Computed values

compound	space group	method	average volume per atom [Å³/atom]	lab value
beta-silicon nitride	-	PET-OMAD-S (machine-learned potential)	10.5	volume = 10.39 Å³/atom (200 K, diffraction)
zirconium niobium nitride (Zr2NbN3)	P-3m1	PBE	11.7	-
WSiC2	R3m	PBE	11.8	-
fluorite cadmium fluoride	Fm-3m	rSCAN	12.9	volume = 13.03 Å³/atom (diffraction)